Simulation summary

According to r²SCAN, Sn2GeSi (P-4m2) (at 4 GPa) has a cell volume per atom of 26.3 Å^3/atom. At the TPSS level, RhLaP (P-6m2) shows a cell volume per atom of 20.5 Å^3/atom. According to r²SCAN, Y2BiSbSe6 (Pm) has a hole effective mass (harmonic mean over directions) of 0.738 m₀. At the HSE level, BaCa2Br6 (P-31m) (-1.2% uniaxial strain along [0001]) shows a strain averaged over the two transverse directions of 0.386 %. According to PET-MAD-S 1.6 (machine-learned potential), SnGe7C4 (P3m1) (+1% uniaxial strain along [11-20]) has a softest optical mode frequency at q = 0 (negative if unstable) of 51.32 cm⁻¹. At the optB86b-vdW+U level, NbBiFe2O6 (R3) shows a highest spin magnetic moment among all atomic sites of 3.746 Bohr magnetons. According to GW (G₀W₀@r2SCAN), InS (C2/m) has a theoretical energy band gap of 1.80 eV. When InS (orthorhombic, Pnnm) is measured, the band gap is 1.9 eV. According to GFN1-xTB (tight binding), AgCu3Cl4 (I-42m) (+0.8% biaxial strain in the (001) plane) has a cell volume per atom of 22.3 Å^3/atom. According to vdW-DF-cx, Zr2SSeTe2 (P3m1) (+1% uniaxial strain along [11-20]) has an electronic density of states near the Fermi level (within about 0.2 eV) of 0.210 states/eV per atom. At the HSE level, Zn2Pt2Ba (I4/mmm) (+1.12% shear strain between [100] and [001]) shows a theoretical energy band gap of 0.00 eV. At the GGA-PBEsol level, AlCd2NaSe3S (Cm) shows a static dielectric constant ε_0 of 9.1. At the B3LYP level, stannite ZnCu2SiTe4 (I-42m) (-1.5% uniaxial strain along [110]) shows a cell volume per atom of 28.2 Å^3/atom. According to r²SCAN, ZnHg3SnS5 (R3m) has an electron band mass of 0.09 m₀. According to PET-OMAD-S (machine-learned potential), Ti2BP (P63/mmc) has a Voigt–Reuss–Hill shear modulus of 103.4 GPa, a VRH-averaged elastic modulus E of 255.2 GPa, an elastic stiffness constant C11 of 249.6 GPa, an elastic stiffness constant C12 of 93.99 GPa, an elastic stiffness constant C13 of 112.7 GPa and an elastic stiffness constant C33 of 313.5 GPa. According to PET-OMat-S (machine-learned potential), BSiSbN4 (R3) has an E_form of -0.36 eV atom⁻¹. According to WC, Pt2YSr (Amm2) has an electronic density of states near the Fermi level (within about 0.2 eV) of 0.461 states/eV per atom and an average band velocity magnitude at E_F of 5.001 10⁵ m/s. At the mBEEF level, LaSeO3F (P-1) (remark: doubtful) shows a hole effective mass (harmonic mean over directions) of 2.868 m₀. According to GFN1-xTB (tight binding), 2H-WSe2 has a cell volume per atom of 18.9 Å^3/atom. In the lab, WSe2 (P63/mmc) shows a volume of 20.26 Å³/atom (diffraction). According to GGA-PBEsol, Cd3Mg3Se5Te (P3m1) has a cell volume per atom of 28.2 Å^3/atom. At the HSE level, InAg2Au3 (P-6m2) (+2.25% shear strain between [11-20] and [0001]) shows a theoretical energy band gap of 0.00 eV. According to N12, AlGa2ScN4 (Pmm2) (remark: without LO-TO splitting) has a highest Γ-point phonon frequency of 730 cm⁻¹. According to HSE, KCsSe (P4/nmm) has an E_form of -1.18 eV atom⁻¹. At the GGA-PBEsol level, Zn2MgF6 (P-31m) shows a static dielectric constant ε_0 of 7.2. According to PET-OMAD-S (machine-learned potential), IrCaN (P42/mmc) (remark: doubtful: it relaxed to a cell whose proportions differ from the given one's by over 8%) has a bulk modulus B_0 of 133 GPa.